Calculated properties

## HfTeSe (P3m1)
rev-vdW-DF2 results
formation energy from the elements: -1.07 eV/atom

## YPt₈ intermetallic (I4/mmm)
r2SCAN results
formation energy from the elements: -0.44 eV/atom

## ErWC2 (Pnma)
r2SCAN results
formation energy from the elements: -0.44 eV/atom

## Ga2Zr5N3 (R-3m)
r2SCAN results
formation energy from the elements: -1.40 eV/atom

## Heusler FeCo₂Ge (Fm3̄m)
r2SCAN results
formation energy from the elements: -0.21 eV/atom
observed: formation enthalpy = -46 kJ/mol (give or take 0.022, at 298 K, by direct synthesis calorimetry)

## Gd₂Rh₂Pb intermetallic (Immm)
r2SCAN+rVV10 results
formation energy from the elements: -0.71 eV/atom

## CaAg4Zn7In4Te16 (I-4), no spin
HSEsol results
formation energy from the elements: -0.52 eV/atom

## Rb₆HgSe₄ (rubidium mercury selenide) (P6₃mc)
r2SCAN+rVV10 results
formation energy from the elements: -1.18 eV/atom

## Ta₅Se₂ (tantalum selenide) (I4/mmm)
rev-vdW-DF2 results
formation energy from the elements: -0.39 eV/atom

## Sc₃ZnN (scandium zinc nitride) (Pm3̄m)
r2SCAN results
formation energy from the elements: -1.10 eV/atom

## LaCu₅In intermetallic (Pnnm)
r2SCAN results
formation energy from the elements: -0.23 eV/atom

## Cu₂BaGeSe₄ (P3₁21)
r2SCAN results
formation energy from the elements: -0.85 eV/atom

## Zn2SiO4-III (Pnma)
r2SCAN+rVV10 results
formation energy from the elements: -2.27 eV/atom
observed: Zn2SiO4 (R-3): formation enthalpy = -1636.7 kJ/mol (298 K)

## SmAuPb intermetallic (P6₃mc)
r2SCAN results
formation energy from the elements: -0.79 eV/atom

## Sc₃OsC₄ (scandium osmium carbide) (Immm)
r2SCAN results
formation energy from the elements: -0.55 eV/atom

## CaNb31N32 (Pm-3m)
r2SCAN results
formation energy from the elements: -1.13 eV/atom

## NaPr₂NbO₆ (sodium praseodymium niobium oxide) (P2₁/c)
r2SCAN results
formation energy from the elements: -3.23 eV/atom

## KN₃O₄ (potassium dinitramide) (P2₁/c)
r2SCAN results
formation energy from the elements: -0.45 eV/atom
observed: formation enthalpy = -264.18 kJ/mol

## LaBiO₃ (lanthanum bismuth oxide) (R3c)
r2SCAN results
formation energy from the elements: -2.45 eV/atom

## cubic Ag2O (Pn-3m), no spin
r2SCAN+U results
formation energy from the elements: -0.20 eV/atom
observed: Ag2O (Pn-3m): formation enthalpy = -31.05 kJ/mol (298.15 K)

## delta-InNi
r2SCAN results
formation energy from the elements: -0.12 eV/atom
observed: InNi (P6/mmm): formation enthalpy = -47.3 kJ/mol (at 298 K)

## Sc2Ti2O7 (C2/m)
r2SCAN+U results
formation energy from the elements: -3.58 eV/atom

## La₂₃Mg₄Ir₇ intermetallic (P6₃mc)
r2SCAN results
formation energy from the elements: -0.49 eV/atom

## CdZnSn₂As₄ (cadmium zinc tin arsenide) (I4̄)
r2SCAN results
formation energy from the elements: -0.22 eV/atom